Simulation summary

formula & symmetry & system & method & volume [Å³/atom] & observed \\
\hline
Cu$_2$C$_2$N$_2$SeS & P3m1 & superlattice, 2/2 stacking & DFT-HSE06 & 19.2 & - \\
TaVPd & P4mm & superlattice, 1/1 stacking & DFT-r2SCAN & 15.5 & - \\
IrPtAl2 & Fm-3m & 1 + 1 superlattice & DFT-r2SCAN & 14.0 & - \\
bcc Cr & - & - & DFT-PBEsol & 11.1 & volume 11.99 Å³/atom (diffraction) \\
BaSrMg$_2$Co$_2$Ga$_4$ & P4/mmm & superlattice, 1/1 stacking & DFT-r2SCAN & 21.1 & - \\
Ti2AgAu & Pmm2 & 1 + 1 superlattice & DFT-PBEsol & 16.3 & - \\
BaZnSbF & P4/nmm & - & PET-MAD-S 1.6 (machine-learned potential) & 24.1 & volume 24.08 Å³/atom (293 K, diffraction) \\
Ta$_2$NiIrP$_2$ & Pmn2$_1$ & superlattice, 2/2 stacking & DFT-r2SCAN & 13.7 & - \\